{"compound": "the first transition state in the aqueous cleavage of the Si-O bond of SiF3-OSn(OH)3 (a cluster model of a silicate of Sn) by H3PO4", "system": "3 further explicit waters, etchant at 1 mol/L, associative path; at this point: Si-O forms", "method": "B3LYP-D4/C-PCM", "Si-O distance (bond to the leaving group) [Å]": 1.572, "magnitude of the imaginary frequency [cm-1]": 65, "Si-O distance (forming bond) [Å]": 2.454, "angle between the forming bond and the bond to the leaving group [degrees]": 84}
{"compound": "bare InN(000-1)-2×2 surface with In adatoms", "system": "reaction C3H8(g) → CH(CH3)2* + H* (dissociative adsorption; CH(CH3)2 goes to the In adatom and H to the N rest atom) at an adatom and the nearest rest atom (bare In and bare N), lateral cell area of 1.30 nm²", "method": "r²SCAN+rVV10", "C-In distance at the transition state (a bond that the reaction forms) [Å]": 3.91, "H-N distance at the transition state (a bond that the reaction forms) [Å]": 1.39, "C-H distance at the transition state (a bond that the reaction breaks) [Å]": 1.25, "lower bound on the transition state's imaginary frequency [cm-1]": 1038}
{"compound": "alpha-aluminum(III) oxide", "space_group": "R-3c", "system": "oxygen vacancy defect paired with germanium substituting for aluminum, total magnetic moment 1 μB for q = 0 and 0 μB for q = -1", "method": "r2SCAN meta-GGA", "mass-weighted displacement ΔQ between the charge states (0/-1) [amu^½ Å]": 1.68, "largest displacement of an atom between the charge states (0/-1) [Å]": 0.17}
{"compound": "gas-phase dissociative electron attachment e⁻ + TeMe(NiPr2) → TeMe + NiPr2⁻", "method": "PBE0-D3(BJ)//ωB97X-D3(BJ)", "remark": "not checked against measurements", "thermochemical threshold energy at 0 K [eV]": 1.00}
{"compound": "AlN(10-10), with one F on each top Al and one H on each top N", "system": "Cl atom (in ClH2Si; bonded to Si) of reacted SiH2Cl2 (split into ClFH2Si (with F from the slab, with no bond to the surface) and Cl (on Al)), adsorbed at an areal density of 1.08/nm²", "method": "r²SCAN ΔSCF on r²SCAN+rVV10 geometries", "remark": "its lab check passed, but had no case like this; other products may be lower", "core-level Cl 2p3/2 binding energy (from the vacuum level of the adsorbate-free surface, calibrated to one measured line) [eV]": 206.29}
{"compound": "gaseous Ga(MeCp)Me2", "system": "name: dimethyl(methylcyclopentadienyl)gallium", "method": "binary-encounter-Bethe (BEB) theory on G0W0 levels//ωB97X-D3(BJ)", "remark": "not checked against measurements", "electron energy at the peak of the ionization cross section [eV]": 71}
{"compound": "ZrO2 in the polar orthorhombic (Pca2₁) phase with anion-site N (3.12%) and compensating vacancies on 1.56% of the O sites", "system": "pseudomorphic to the polar phase's (001) plane biaxially strained by 0%, adopting its own minimum-energy orientation, Zr32O61N2 cell", "method": "HSE06 on r²SCAN+rVV10 geometries", "remark": "not checked against measurements", "energy relative to the polar Pca21 film [meV per formula unit]": 0.0}
{"compound": "pristine (10-10) face of GaN", "system": "ordered monolayer of the carboxylic acid C19H38O2 (R-COOH → RCOO* + H*, R = octadecyl, H* on a surface anion)", "method": "BEEF-vdW on rev-vdW-DF2 geometries", "remark": "this kind of calculation missed its lab check", "packing density with the lowest energy per molecule (out of 2.43, 3.04 and 4.06) [molecules/nm²]": 3.04}
{"compound": "amorphous ternary oxide containing gallium and zinc in a mole ratio of 1 to 1", "system": "O atom (bonded to 2 Ga and 1 Zn; 2.11 Å from the defect) at an O vacancy (charge +2; the missing O was bonded to 1 Ga and 3 Zn; nearest metals Ga at 2.1 Å, Zn at 2.7 Å, Zn at 2.8 Å, Zn at 2.9 Å and Ga at 3.2 Å)", "method": "r2SCAN meta-GGA", "remark": "not checked against measurements; a learned potential made the glass; includes a lasting rearrangement of the glass; without the cell's charged background, about 0.2 eV higher per unit of positive charge; with the core hole its sign may differ", "initial-state O 1s binding-energy shift (relative to its element's mean in the defect-free film) [eV]": 0.41, "initial-state O 1s binding-energy shift (relative to the same atom without the defect) [eV]": 0.51}
{"compound": "Cl diffusion along the coincidence interface of Mo(110) with Ru(0001)", "system": "near-coincidence match 15:16, rotated through 24.7°, Ru layer strained in plane by 3% and 0.9%", "method": "r2SCAN meta-GGA", "remark": "this method missed its lab check; an idealized interface", "migration barrier of the pair of substitutional Cl and a vacancy on Mo sites (along [-111]) [eV]": 2.13, "migration barrier of the pair of substitutional Cl and a vacancy on Mo sites (along [1-12]) [eV]": 2.13, "migration barrier of the Cl interstitial or interstitialcy (along [-111]) [eV]": 1.35, "migration barrier of the Cl interstitial or interstitialcy (along [1-12]) [eV]": 1.35}
{"compound": "BAs", "space_group": "F-43m", "system": "in biaxial tension in (110), equal strains in the plane, free along its normal", "method": "r2SCAN meta-GGA", "volume change (at 12% biaxial strain) [%]": 23.7, "volume change (at 14% biaxial strain) [%]": 28.0, "volume change (at 16% biaxial strain) [%]": 32.5, "volume change (at 18% biaxial strain) [%]": 37.0, "volume change (at 20% biaxial strain) [%]": 41.5}
{"compound": "decomposition of CH3CH(CH3)OH* into CH3C(CH3)OH* and H* over Ir(111) with MeCp preadsorbed at 1.9 × 10¹⁴ cm⁻²", "system": "lateral cell area: 1.61 nm²", "method": "harmonic transition-state theory on rev-vdW-DF2", "remark": "this method missed its lab check on clean surfaces' barriers; may be too fast, as any rise to the separated fragments isn't counted", "log10 of the forward rate constant in s⁻¹ (200 °C)": 6.3, "log10 of the forward rate constant in s⁻¹ (300 °C)": 7.4, "log10 of the forward rate constant in s⁻¹ (400 °C)": 8.2}
{"compound": "PtAl2", "space_group": "Fm-3m", "system": "fluorite-type structure, under a constant hydrostatic pressure of 8 GPa", "method": "DFT (PBEsol)", "lattice constant a [Å]": 5.796, "expt.": "PtAl2 (Fm-3m) at ambient pressure: a = 5.927 Å (polycrystal, Guinier powder XRD)"}
{"compound": "SiH4* + F* → SiH3* + HF* at the Si-terminated (10-12) facet of TaSi2 with 15.7 F per nm² already preadsorbed", "system": "lateral cell area: 1.53 nm²", "method": "harmonic transition-state theory on optB88-vdW//rev-vdW-DF2", "remark": "the same calculation in rev-vdW-DF2 missed its lab check on clean surfaces' barriers; the surface itself rearranges; the layer rearranges into a lower form than its reference; the layer has a lower arrangement that the search missed; the search may have missed a lower arrangement of the layer; may include a further rebuilding of the surface; a lower path, on which other bonds change too, may exist", "log10 of the backward rate constant in s⁻¹ (300 °C, per site at unit coverages)": -0.6}
{"compound": "Cu2Al3", "space_group": "P-3m1", "system": "free-standing 0.74 nm diameter [10-10] nanowire, 21 atoms per repeat, as Al13Cu8, 300 K, current along the wire", "method": "PBEsol on rescaled r²SCAN geometries", "remark": "not checked against measurements; partly reconstructed from the ideal cut", "ballistic conductance (Fermi level shifted by -0.2 eV) [G₀]": 2.68, "ballistic conductance (Fermi level shifted by -0.1 eV) [G₀]": 3.34, "ballistic conductance (Fermi level shifted by +0.1 eV) [G₀]": 2.25, "ballistic conductance (Fermi level shifted by +0.2 eV) [G₀]": 2.56}
{"compound": "bare β-Si3N4(10-10)", "system": "Cl atom (bonded to Si of the surface; one of 2 alike) of reacted SiCl4 (split into Cl2Si (on N) and 2 × Cl (on Si)), coverage 0.76 per nm²", "method": "PBEsol ΔSCF on r²SCAN+rVV10 geometries", "remark": "its lab check passed, but had no case like this; other products may be lower", "core-level Cl 2p3/2 binding energy (from the vacuum level of the adsorbate-free surface, calibrated to one measured line) [eV]": 205.26}